Within PBEsol, tetragonal KLaZr₂O₆ (P4/mmm) (at 10 gigapascals) is found to have a lattice constant a of 4.013 Å, a lattice constant c of 8.189 Å, a density of 5.746 g/cm³, a mean distance to the nearest neighbour of 2.177 Å, a shortest distance from Zr to its first shell of neighbours of 2.021 Å and a longest distance from Zr to its first shell of neighbours of 2.073 Å.
Within r2SCAN, orthorhombic Cu₆SbAsSe₈ (Amm2) (under biaxial strain of +1.5% in the (001) plane) is found to have a lattice constant a of 8.050 Å, a lattice constant b of 8.062 Å, a lattice constant c of 10.98 Å, a density of 5.639 g/cm³, a mean distance to the nearest neighbour of 2.416 Å and a shortest distance from As to its first shell of neighbours of 2.485 Å.
monoclinic W₂MoGe₃Si₃ (Cm) was studied in PBEsol, where its lattice constant a equals 8.000 Å, its lattice constant b equals 4.602 Å, its lattice constant c equals 7.983 Å, its density equals 9.995 g/cm³, its mean distance to the nearest neighbour equals 2.614 Å and its β of the conventional cell equals 120.0 °.
hexagonal TlBi₂ (P6/mmm) was studied in PBEsol, where its lattice constant a equals 5.591 Å, its lattice constant c equals 3.391 Å, its density equals 11.26 g/cm³ and its mean distance to the nearest neighbour equals 3.282 Å. Measurements on it find a = 5.68, c = 3.37 Å (hexagonal AlB2-type, powder XRD).
Mo4GaSe8 (F-43m) was studied in PBEsol, where its lattice constant a equals 10.12 Å, its density equals 6.957 g/cm³ and its mean distance to the nearest neighbour equals 2.438 Å. As measured, it has a = 10.178 Å (300 K, diffraction).
Within LDA, Ta2VC3 (Immm) (+1.5% biaxial strain in the (100) plane) is found to have a lattice constant a of 3.030 Å, a lattice constant b of 4.397 Å, a lattice constant c of 9.286 Å, a density of 12.05 g/cm³, a mean distance to the nearest neighbour of 2.144 Å and a shortest distance from Ta to its first shell of neighbours of 2.155 Å.
Within PBE, monoclinic Al₄P₃As (Cm) (under biaxial strain of +2.4% in the (001) plane) is found to have a lattice constant a of 13.35 Å, a lattice constant b of 4.026 Å, a lattice constant c of 6.711 Å, a density of 2.589 g/cm³, a mean distance to the nearest neighbour of 2.412 Å and a shortest distance from P to its first shell of neighbours of 2.387 Å.
orthorhombic Cs₂Pb₂Cl₃IBr₂ (Pmm2) (under biaxial strain of +1% in the (001) plane) was studied in PBEsol, where its lattice constant a equals 5.632 Å, its lattice constant b equals 6.145 Å, its lattice constant c equals 11.54 Å, its density equals 4.460 g/cm³, its mean distance to the nearest neighbour equals 3.074 Å and its shortest distance from Pb to its first shell of neighbours equals 2.793 Å.
Within PBE+D3(BJ), hexagonal InGaSe₂ (P6̄m2) is found to have a lattice constant a of 3.900 Å, a lattice constant c of 16.30 Å, a density of 5.297 g/cm³ and a mean distance to the nearest neighbour of 2.557 Å.
tetragonal Y₂Al₅In (I4/mmm) was studied in PBE, where its lattice constant a equals 6.147 Å, its lattice constant c equals 8.590 Å, its density equals 4.375 g/cm³ and its mean distance to the nearest neighbour equals 3.055 Å.
Within PBE, In5Ga2P4As3 (R3m) is found to have a lattice constant a of 4.193 Å, a lattice constant c of 72.20 Å, a density of 4.813 g/cm³, a mean distance to the nearest neighbour of 2.546 Å, a shortest distance from Ga to its first shell of neighbours of 2.483 Å and a longest distance from Ga to its first shell of neighbours of 2.519 Å.
Within PBE, CuPt-ordered InGaSb2 (R3m) (-1% uniaxial strain along [0001]) is found to have a lattice constant a of 4.555 Å, a lattice constant c of 22.09 Å, a density of 5.372 g/cm³, a mean distance to the nearest neighbour of 2.733 Å, a shortest distance from Sb to its first shell of neighbours of 2.679 Å and a longest distance from Sb to its first shell of neighbours of 2.852 Å.
trigonal Mg₂CdZn₃O₆ (P3m1) (under biaxial strain of +1% in the (0001) plane) was studied in PBE, where its lattice constant a equals 3.374 Å, its lattice constant c equals 16.02 Å, its density equals 4.764 g/cm³, its mean distance to the nearest neighbour equals 2.015 Å, its shortest distance from Cd to its first shell of neighbours equals 2.166 Å and its longest distance from Cd to its first shell of neighbours equals 2.267 Å.
2H-GaSb was studied in PBE, where its lattice constant a equals 4.380 Å, its lattice constant c equals 7.219 Å, its density equals 5.301 g/cm³, its mean distance to the nearest neighbour equals 2.688 Å and its shortest distance from Ga to another atom equals 2.688 Å. When GaSb (cubic, F-43m) is measured, the density is 5.61 g/cm³.
Within PBEsol, cubic Na₂LiInF₆ (Fm3̄m) is found to have a lattice constant a of 8.046 Å, a density of 3.593 g/cm³ and a mean distance to the nearest neighbour of 2.149 Å.
Within PBEsol, Al2NP (R-3m) is found to have a lattice constant a of 3.142 Å, a lattice constant c of 16.59 Å, a density of 3.474 g/cm³ and a mean distance to the nearest neighbour of 2.220 Å.